At the LDA level, a (100)-oriented surface of orthorhombic TiSi (space group Cmmm, #65) (7.2 Å slab) shows a WF of 4.11 eV. Measurements on In0.5Ga0.5N (alloy, wurtzite, P63mc) find a band gap of 1.75 eV (film, 295 K, optical absorption). At the HSE06@PBE level, InGaN2 (space group Pmn21) shows a computed electronic band gap of 1.61 eV. According to r2SCAN, a neutral Ag-on-Ga antisite in chalcopyrite AgGaS2 (space group I-42d) (32-atom cell, from the pure elements) has a formation enthalpy of 3.28 eV. At the HSEsol level, an atomically thin sheet of Mn2SbPSe6 shows a computed electronic band gap of 0.00 eV. According to PBEsol, Au3PS3 (space group R3c) (remark: doubtful) has an average electron effective mass of 0.37 m0. At the PET-OMAD-S (machine-learned potential) level, CdZnSSe (space group P3m1) shows a polycrystalline shear modulus in the Voigt-Reuss-Hill approximation of 21.34 GPa, an isotropic Young's modulus in the Voigt–Reuss–Hill (VRH) scheme of 57.15 GPa, a C11 of 84.24 GPa, a C12 of 45.18 GPa, a C13 of 41.15 GPa and a C33 of 113.4 GPa. According to PBE, an Y substitutional on Nd (YNd) in rhombohedral LaNdH6 (space group R-3m, #166) (1-in-4 replacement) has an energy of substitution of 0.10 eV. According to r2SCAN, orthorhombic Sr4MgZnN4 (space group Cmmm, #65) has a ΔEf of -0.71 eV atom⁻¹. At the PBE level, the neutral Li interstitial (Li_i) in tetragonal SnGe3 (space group P-4m2, #115) (32-atom simulation cell) shows an average DOS within approximately ±0.4 eV of the Fermi level of 0.127 states/eV per atom. According to PBEsol, the (100) surface of CoNiSi (space group Pnma) (4.9 Å film) has an avg. NN distance rNN of 2.269 Å, a vertical distance between the film's topmost and bottommost nuclei of 4.017 Å and a smallest interatomic separation of 2.221 Å. Experimentally, In5P3As2 (alloy, F-43m) has a band gap of 0.93 eV (film, 4 K, photoluminescence). According to PBEsol+D3(BJ), a (11-20)-oriented surface of rhombohedral In5P3As2 (space group R3m, #160) (4.2 Å slab) has a computed minimum direct energy gap of 1.980 eV. According to BLYP+D3, orthorhombic Mg3ZnO4 (space group Cmmm, #65) has a ΔEf of -2.74 eV atom⁻¹. According to HSE03, the neutral H interstitial (H_i) in triclinic Ge3Si (space group P-1, #2) (32-atom simulation cell) has a computed widest band gap in the vicinity of the Fermi level of 0.707 eV and a computed energy gap between occupied and unoccupied states of 0.000 eV. At the PBE level, the (110) surface of HgTe (space group F-43m) (7.1 Å film) shows a surface energy σ of 0.13 J/m^2. According to PBEsol, rhombohedral Na2TaNbO6 (space group R3, #146) has an average electron effective mass of 0.71 m0. Experiment gives bulk SiC (β, sphalerite, F-43m) a band gap of 2.3 eV (298 K). According to HSE06, a (110)-oriented surface of 3C-SiC (film thickness: 10.8 Å, termination: H) has a computed electronic band gap of 2.75 eV. At the PBEsol level, a neutral vacancy on the Si sublattice (VSi) (site 2 of 2) in tetragonal TiNiSi2 (space group P4/mmm, #123) (32-atom simulation cell) shows an average DOS within approximately ±0.4 eV of the Fermi level of 0.538 states/eV per atom. At the SevenNet-0 (machine-learned potential) level, orthorhombic CsPbBr3 (space group Pnma, #62) shows a ΔEf of -1.44 eV atom⁻¹. According to PBE, a (110)-oriented surface of zinc-blende SiSn (film thickness: 10.7 Å, termination: H) has an electron affinity of 3.61 eV. Measurements on CdSe (P63mc) find a volume of 28.05 Å³/atom (diffraction). According to r2SCAN, zinc-blende CdSe (space group F-43m) has an atomic volume of 28.8 Å³/atom. According to PBEsol, tetragonal TiTa2Ru3 (space group P4/mmm, #123) has a K0 of 260 GPa. At the PBE level, a (010)-oriented surface of orthorhombic W3Mo2 (space group Fmmm, #69) (9.0 Å slab) shows an average DOS within approximately ±0.2 eV of the Fermi level of 0.848 states/eV per atom. According to PBEsol, PdNi5 (space group P2/m) has a net spin moment of 0.59 Bohr magnetons per atom. At the revPBE level, the (010) surface of Al3PAs2 (space group Cc) (11.9 Å film) shows an electron affinity of 4.32 eV. At the HSE06@PBE level, the (010) surface of LiCa4GaAs4 (space group Cm) (8.5 Å film) shows an ionization potential (IP) of 4.14 eV. At the PBEsol level, tetragonal TiMoN (space group I41md, #109) shows an atomic volume of 11.8 Å³/atom. According to PBE, a (010)-oriented surface of monoclinic Ga5As3Sb2 (space group Cm, #8) (8.4 Å slab) has a surface energy σ of 0.48 J/m^2. At the rSCAN level, a (0001)-oriented surface of hexagonal CrSi2 (12.6 Å slab) (remark: doubtful: it includes the strain energy of another functional's geometry) shows a surface energy σ of 1.94 J/m^2. According to PW91, a slab cut parallel to the (0001) plane of Pb (thickness ≈ 12 Å) (remark: doubtful) has an average DOS within approximately ±0.2 eV of the Fermi level of 0.605 states/eV per atom. According to LDA, a P substitutional on Se (PSe) (next to 1 Hg and 3 Mg) in rhombohedral MgHgSe2 (space group R3m, #160) (1-in-14 replacement) (remark: doubtful: it includes the strain energy of another functional's geometry) has an energy of substitution of 2.25 eV. According to LDA, a (10-10)-oriented surface of hexagonal Ti2Ga (space group P63/mmc, #194) (15.5 Å slab) has an average DOS within approximately ±0.2 eV of the Fermi level of 1.400 states/eV per atom. When NiFe (alloy, Fm-3m) is measured, the ordered moment is 2.6 μB (for Fe, neutron diffuse scattering). According to PBEsol, orthorhombic NiFe (space group Pmma, #51) has an average DOS within approximately ±0.2 eV of the Fermi level of 0.882 states/eV per atom, a mean magnitude of the group velocity on the Fermi surface of 2.987 10⁵ m/s, a spin polarisation of the electronic states near the Fermi level of -49.54 % and a maximum site-projected spin moment of 2.522 μB.